Simulation summary

Sr2HfZrO6 in I4/m, (100) surface, 11.5 Å film | PBEsol | E_vac − E_CBM: 2.12 eV
WPt in P4/mmm, (110) surface, 11.6 Å film | PBE | E_vac − EF: 4.64 eV
B3 AlP, (110) facet, 11.7 Å film | PBE | E_vac − E_CBM: 4.43 eV
ordered In0.5Ga0.5As0.5Sb0.5 in Pm, No. 6, neutral vacancy on the antimony sublattice (next to 1 Ga and 3 In), 32-atom cell | PBE | avg. 1NN radial relaxation around the defect (+ outward, − inward): -0.175 angstrom | largest atomic shift in the host crystal: 0.643 angstrom
rock-salt SrSe in Fm-3m, S substituting for Se, 1 in 16 | r2SCAN | substitution energy E_sub: -0.12 eV
rock salt NaI, (110) facet, 4.5 Å film | HSEsol | calculated minimum vertical band gap: 4.437 eV [observed: bulk NaI (Fm-3m): band gap = 5.9 eV (at an uncertain temperature)]
lonsdaleite (C), (10-10) facet, 17.4 Å film, hydrogen-capped | revPBE | E_vac − E_CBM: 0.88 eV
ZrTiN2 in R-3m, neutral Ti-on-Zr antisite, 32-atom cell, from the pure elements | MACE-MPA-0 (machine-learned potential) | energy of formation: 0.07 eV
SnGe in P-6m2, (0001) surface, 14.1 Å film, hydrogen-capped | WC | density of electronic states g(E) within roughly 0.2 eV on either side of the Fermi level: 0.024 states/eV per atom
ferroelectric LiNbO3 in R3c, (11-20) surface, 7.8 Å film | HSE06@PBE | calculated E_gap: 4.91 eV [observed: bulk LiNbO3 (R3c): band gap = 4.0 eV (approximate)]
α-PbO in P4/nmm, No. 129, nanosheet, 1 layer | RPBE (remark: doubtful: it includes the strain energy of another functional's geometry) | formation energy from the elements: -1.05 eV per atom
GeBiSbTeSe3, sheet | LAK (remark: doubtful) | ionization energy: 5.86 eV
CoNiSi4 in P4/mmm, No. 123, (101) facet, 9.2 Å film | PBEsol | mean nearest-neighbour (NN) spacing: 2.287 angstrom | film thickness (nucleus to nucleus): 7.619 angstrom | shortest interatomic contact: 2.261 angstrom
TaMoS2Te2 in P-6m2, No. 187, arsenic atom occupying a sulfur lattice site, 1 in 8 | PBE+D3(BJ) | density of electronic states g(E) within roughly 0.4 eV on either side of the Fermi level: 0.506 states/eV per atom
cubic InN, carbon atom occupying a nitrogen lattice site, 1 in 16 | PBEsol | calculated HOMO-LUMO energy gap ΔEHL: 0.000 eV
Ag2CdHgAs2S6 in P1 | PBEsol | average electron effective mass: 0.50 m₀
AgAl in P-3m1, No. 164, (10-10) facet, 10.3 Å film | WC | E_vac − EF: 4.27 eV
ordered W0.75Mo0.25S0.75Se1.25 in P3m1, No. 156 | GFN1-xTB (tight binding) | calculated largest spacing between adjacent energy levels near the Fermi level: 0.687 eV | calculated HOMO-LUMO energy gap ΔEHL: 0.687 eV
TiVS2Se2 in P3m1, No. 156 | PBE+D3(BJ) | density of electronic states g(E) within roughly 0.4 eV on either side of the Fermi level: 0.432 states/eV per atom | spin polarization around the Fermi energy: -8.20 % | maximum spin magnetic moment on a single atom: 0.790 μ_B
chalcopyrite AgInSe2 in I-42d, (110) surface, 8.6 Å film | r²SCAN+D3(BJ)-ATM | surface energy σ: 0.44 J/m²
IrCuAl4 in I422, (100) surface, 6.1 Å film | LDA | calculated E_gap: 0.00 eV
SeS5 in C2 | PET-OMAD-S (machine-learned potential) (remark: doubtful: it includes the strain energy of another functional's geometry) | formation energy from the elements: 0.02 eV per atom
BeZnO2 in P3m1, No. 156, (11-20) facet, 7.4 Å film | PW91 (remark: doubtful: it includes the strain energy of another functional's geometry) | surface energy σ: 0.82 J/m²
ordered InP0.5As0.5 in P-4m2, No. 115, neutral indium self-interstitial, 32-atom cell | PBE | largest atomic shift in the host crystal: 0.314 angstrom
rock salt ZrN, (001) facet, 4.6 Å film | LDA (remark: doubtful: it includes the strain energy of another functional's geometry) | surface energy σ: 1.86 J/m²
Ta2F in Fmmm, No. 69, selenium atom occupying a fluorine lattice site, 1 in 12 | PBEsol | substitution energy E_sub: 2.39 eV
PdSn4 in Ccce, No. 68 | PET-OMat-S (machine-learned potential) | formation energy from the elements: -0.24 eV per atom [observed: formation enthalpy = -135 kJ/mol]
ordered Mg0.5Zn0.5O in C2/m, No. 12, silver atom occupying a zinc lattice site (site 2 of 2), 1 in 9 | LDA | calculated largest spacing between adjacent energy levels near the Fermi level: 1.275 eV | calculated HOMO-LUMO energy gap ΔEHL: 0.132 eV [observed: Mg0.5Zn0.5O (alloy): band gap = 4.5 eV (film, metastable solid solution)]
CuO in P42/mmc, No. 131, (101) facet, 10.2 Å film | PBE | E_vac − EF: 5.41 eV [observed: CuO (C2/c): work function = 5.34 eV (photoemission)]
Ga2AlP3 in P3m1, No. 156, neutral vacancy on the gallium sublattice (site 1 of 2), 24-atom cell | PBE | avg. 1NN radial relaxation around the defect (+ outward, − inward): -0.051 angstrom | largest atomic shift in the host crystal: 0.054 angstrom
SbSeI in Pnma, No. 62, bismuth atom occupying a selenium lattice site, 1 in 8 | PBE+D3(BJ) | calculated largest spacing between adjacent energy levels near the Fermi level: 0.644 eV | calculated HOMO-LUMO energy gap ΔEHL: 0.000 eV [observed: undoped SbSeI (Pnma): optical gap = 1.66 eV (single crystal, 300 K, optical transmission)]
Ge2N2O in Cmc21, No. 36, (110) facet, 14.8 Å film | PBE0@PBE | E_vac − E_CBM: 3.56 eV